Q: What does HSE06@PBE give for a sodium yttrium sulfide(11-20) slab (R-3m) (3.9 Å film)?
A: The calculated band gap E<sub>g</sub> is 4.15 eV.
When NaYS2 (R-3m) is measured, the optical gap is 4.01 eV (at room temperature, from photoluminescence excitation spectra, on an Eu-doped single crystal).

Q: What does PET-OMat-S (machine-learned potential) give for L12 Fe<sub>3</sub>Pt (Pm-3m)?
A: The atomic volume is 13.1 Å³/atom.
When it is measured, the volume is 14.49 Å³/atom (diffraction).

Q: What does MACE-MPA-0+D3(BJ) (machine-learned potential) give for ordered Hf<sub>0.5</sub>Ti<sub>0.5</sub>O<sub>2</sub> (C2/m)?
A: The atomic volume is 12.8 Å³/atom.

Q: What does DFT (PBEsol) give for LiNiZn2 (Fm-3m)?
A: The cell length a is 5.781 Å.

Q: What does rev-vdW-DF2 give for an isolated sheet of ordered In<sub>0.5</sub>Ga<sub>0.5</sub>S (R3m) (3 layers) (remark: doubtful)?
A: The electron affinity is 5.48 eV.

Q: What does r2SCAN meta-GGA give for a neutral ruthenium-site vacancy in CsCl-type TiRu (32-atom cell)?
A: The N(E) within ~0.4 eV of E<sub>F</sub> is 0.327 states/eV per atom.

Q: What does DFT (PBEsol) give for a Zr<sub>2</sub>N(100) slab (P4<sub>2</sub>/mnm) (8.1 Å film)?
A: The nearest-neighbor distance averaged over all atoms is 2.211 Å, the slab thickness d between the centres of the outermost atoms is 6.921 Å and the shortest interatomic contact is 2.123 Å.

Task: estimate the DFT (PBEsol) result for an ordered In<sub>0.4</sub>Ga<sub>0.6</sub>P<sub>0.4</sub>As<sub>0.6</sub>(010) slab (Imm2) (8.1 Å film).
Answer: nearest-neighbor distance averaged over all atoms 2.439 Å, slab thickness d between the centres of the outermost atoms 6.681 Å and shortest interatomic contact 2.377 Å